compound, symmetry, method, remark, atomic volume [Å3/atom], measured
tetragonal BFe2, -, B3LYP, -, 9.6, volume 9.24 Å³/atom (diffraction)
L10 HgPt, -, r2SCAN0, -, 17.3, volume 16.88 Å³/atom (diffraction)
tetragonal InTe2Tl, -, optB88-vdW, -, 33.8, volume 32.28 Å³/atom (diffraction)
rhombohedral Bi2Te3, R-3m, HSE06, -, 36.4, volume 33.87 Å³/atom (diffraction)
C14 Mn2Sc, P6_3/mmc, vdW-DF2, -, 14.7, -
alpha-ILiO3, -, B3LYP, -, 14.2, volume 13.44 Å³/atom (diffraction)
cubic perovskite BaIrO3, -, revPBE, -, 13.7, volume 13.79 Å³/atom (diffraction)
monazite-type O4SeSr, -, GGA-PBEsol, -, 14.4, volume 14.52 Å³/atom (diffraction)
FeB-type TiSi, Pnma, HSE06, -, 14.5, -
perovskite LaO3Sc, -, GGA-PBEsol, -, 13.1, volume 13.31 Å³/atom (diffraction)
TlCuSe2, I-42d, r2SCAN+D3, -, 25.2, volume 24.81 Å³/atom (diffraction)
CuNb2Se12Tl3, P2_1/c, r2SCAN+D3, D3 may have made this false, 26.7, "volume 26.09 Å³/atom (175 K, diffraction)"
B2CsNbO6, Pmn2_1, vdW-DF-cx, -, 14.7, volume 14.58 Å³/atom (diffraction)
ClNa, -, r2SCAN-L, -, 21.6, "volume 22.42 Å³/atom (295 K, diffraction)"
MnPSe3, R-3, BEEF-vdW, -, 26.0, -
B19 TiPd, Pmma, r2SCAN+D4, -, 15.4, TiPd (Pm-3m): volume 16.08 Å³/atom (diffraction)